DFT results

## K₂AlF₆ (No. 164)
r²SCAN results
cell volume per atom: 14 Å³ per atom

## TiNb₂Ir₉ (No. 164)
GGA-PBEsol results
cell volume per atom: 14 Å³ per atom

## Mo3SSe3Te2 (P3m1)
r2SCAN+rVV10 results
cell volume per atom: 22 Å³ per atom

## Si₂CN₄ (No. 41), -1.2% uniaxial strain along [100]
GGA-PBEsol results
cell volume per atom: 13 Å³ per atom

## Sn₃Pb₅ (No. 215)
GGA-PBEsol results
cell volume per atom: 39 Å³ per atom

## ordered TiPtGe₀.₅Si₀.₅ (No. 160)
vdW-DF-cx results
cell volume per atom: 17 Å³ per atom

## CuYTe₂ (No. 122)
PET-MAD-S 1.6 (machine-learned potential) results
cell volume per atom: 33 Å³ per atom

## Mn3HgTe4 (P1), +3% uniaxial strain along [010]
HSE12s results
cell volume per atom: 34 Å³ per atom

## Ba₂SrNAs (No. 123)
PET-MAD-S 1.6+D3(BJ) (machine-learned potential) results
cell volume per atom: 29 Å³ per atom

## Cd₄SnSSe₄ (No. 160)
HSE results
cell volume per atom: 23 Å³ per atom

## Li2InAlTe4 (I-4)
HSE results
cell volume per atom: 32 Å³ per atom

## PtTe (Cmcm)
r²SCAN results
cell volume per atom: 22 Å³ per atom
measured: PtTe (P63/mmc): volume 19.93 Å³/atom (diffraction)

## Zr₂N (No. 141), +1.5% biaxial strain in the (001) plane
HSE results
cell volume per atom: 17 Å³ per atom

## Mg2Hg2ZnS5 (I-4m2)
GGA-PBEsol results
cell volume per atom: 23 Å³ per atom

## TaPt₃ (No. 221)
r2SCAN-L results
cell volume per atom: 16 Å³ per atom
measured: TaPt3 (Pmmn): volume 15.39 Å³/atom (diffraction)

## Mn2CoSn (F-43m), +2.4% uniaxial strain along [111]
HSE results
cell volume per atom: 15 Å³ per atom

## SrGaB2S6 (R-3)
LDA results
cell volume per atom: 21 Å³ per atom

## plattnerite (lead dioxide), +1% biaxial strain in the (110) plane
LDA results
cell volume per atom: 13 Å³ per atom
measured: unstrained PbO2 (P42/mnm): volume 13.87 Å³/atom (diffraction)

## ordered AlTlTe₀.₅Se₁.₅ (No. 156)
r²SCAN results
cell volume per atom: 25 Å³ per atom

## ZrCoSi₂ (No. 166)
SG4 results
cell volume per atom: 14 Å³ per atom

## Ir₆Zn₃AlGa₂ (No. 71)
HSE results
cell volume per atom: 14 Å³ per atom

## L12 Ni₃Ge, -3% biaxial strain in the (111) plane
r²SCAN results
cell volume per atom: 11 Å³ per atom

## GaN (Cmc21)
PET-OMAD-S (machine-learned potential) results
cell volume per atom: 11 Å³ per atom
measured: GaN (P63mc): volume 11.52 Å³/atom (diffraction)

## SrW2Si2C (P4/mmm)
rVV10 results
cell volume per atom: 17 Å³ per atom